First-principles data

| compound | symmetry | system | functional | remark | result | lab value |
|---|---|---|---|---|---|---|
| trigonal RbCo2TeO6 | P312, trigonal | - | r2SCAN+rVV10 | - | calculated bandgap 1.6 eV | - |
| Nb2PtC | P63/mmc | - | anisotropic Eliashberg theory in r2SCAN | - | anisotropic Migdal–Eliashberg critical temperature Tc calculated with r²SCAN 7.4 K | - |
| rhombohedral Hf4Os5Ga | R-3m, rhombohedral | - | PBE | - | theoretical density 17.21 g/cm3; decomposition energy (negative if stable) 55 meV atom⁻¹; cohesive energy of the solid 7.54 eV/atom; density of states at the Fermi level 0.51 per eV per atom | - |
| trigonal K5Ni2Sn5As6 | P3m1, trigonal | - | r2SCAN | - | theoretical density 4.58 g/cm3; decomposition energy (negative if stable) 57 meV atom⁻¹; cohesive energy of the solid 3.03 eV/atom; density of states at the Fermi level 0.28 per eV per atom | - |
| hexagonal Ra4Pa2O9 | P63/m, hexagonal | no spin | r2SCAN | - | V/N 21 Å^3/atom | - |
| orthorhombic KXeTeF7 | Cmcm, orthorhombic | - | HSE06 | - | calculated minimum direct band gap 3.83 eV | - |
| rhombohedral Hg2P2Se6 | R-3, rhombohedral | - | HSE06 | - | calculated bandgap 1.8 eV | - |
| orthorhombic Cs2AuClF8 | Immm, orthorhombic | - | r2SCAN | - | V/N 19 Å^3/atom | - |
| rhombohedral CaZrO3 | R-3, rhombohedral | - | r2SCAN | - | V/N 14 Å^3/atom | CaZrO3 (Pm-3m): volume = 12.99 Å³/atom (diffraction) |
| rhombohedral CaZnFe2O6 | R3, rhombohedral | - | r2SCAN | - | net magnetic moment μ 0.0 μ_B/atom | - |
| Hf2TiO6 | P21/c | no spin | HSE06 | - | V/N 11 Å^3/atom | - |
| orthorhombic NaO2 | Immm, orthorhombic | - | r2SCAN+rVV10 | the magnetic order is undecided | net magnetic moment μ 0.3 μ_B/atom | - |
| trigonal CoF2 | P3221, trigonal | - | r2SCAN+U | - | calculated minimum direct band gap 3.63 eV | - |
| orthorhombic GdRh2S | Cmcm, orthorhombic | - | r2SCAN | - | net magnetic moment μ 0.0 μ_B/atom | - |
| trigonal Zr2Co3Al | P-3m1, trigonal | - | r2SCAN | - | V/N 15 Å^3/atom | - |
| Sc2InC MAX phase | - | - | r2SCAN | - | net magnetic moment μ 0.0 μ_B/atom | - |
| Tl3Be2Br11 | R32 | - | r2SCAN+rVV10 | - | net magnetic moment μ 0.0 μ_B/atom | - |
| hexagonal La5Sn3 | P63/mcm, hexagonal | - | PBE | - | net magnetic moment μ 0.1 μ_B/atom | - |
| tetragonal MgBeSi | P4/nmm, tetragonal | - | r2SCAN | - | formation energy per atom 0.0 eV/atom | - |
| monoclinic CaGdAlO4 | C2/m, monoclinic | - | PBE | - | decomposition energy (negative if stable) 21 meV atom⁻¹ | - |
| monoclinic KNaFe2O4 | Pc, monoclinic | - | PBE | - | theoretical density 3.17 g/cm3; decomposition energy (negative if stable) 24 meV atom⁻¹; cohesive energy of the solid 4.54 eV/atom | - |
| LuCo3B2 | P6/mmm | - | PBEsol, quasi-harmonic to first order | - | axial thermal expansivity in the c direction at 300 K from DFT-PBEsol 10.8 ppm/K | - |
| monoclinic Na5Fe2Au3O10 | C2/m, monoclinic | - | r2SCAN+U | - | formation energy per atom -1.2 eV/atom | - |
| tetragonal LiMnBi | P4/nmm, tetragonal | - | r2SCAN | - | net magnetic moment μ 0.0 μ_B/atom | - |
| monoclinic CaSc2TiS6 | C2/m, monoclinic | - | r2SCAN+D3 | - | formation energy per atom -2.1 eV/atom | - |
| orthorhombic ScSCl | Pmmn, orthorhombic | - | r2SCAN+rVV10 | - | calculated bandgap 2.3 eV | - |
| β-MgMoO4 | C2/m | - | r2SCAN | - | V/N 13 Å^3/atom | volume = 13.23 Å³/atom (293 K, diffraction) |
| Hf2SiS6 | P-31m | - | r2SCAN+D4 | - | theoretical density 4.88 g/cm3; decomposition energy (negative if stable) 128 meV atom⁻¹ | - |
| monoclinic FeV2Se4 | Cm, monoclinic | transition: Curie | r2SCAN linear response | - | Curie-Weiss temperature from linear response -770 K | - |
| orthorhombic BaPd2Ag2In | Cmmm, orthorhombic | - | r2SCAN | - | compression modulus 74 GPa | - |
| monoclinic NaFeIO6 | C2, monoclinic | - | r2SCAN+U | - | net magnetic moment μ 0.0 μ_B/atom | - |
| monoclinic Na4P2S6 | C2/m, monoclinic | - | r2SCANh | - | net magnetic moment μ 0.0 μ_B/atom | - |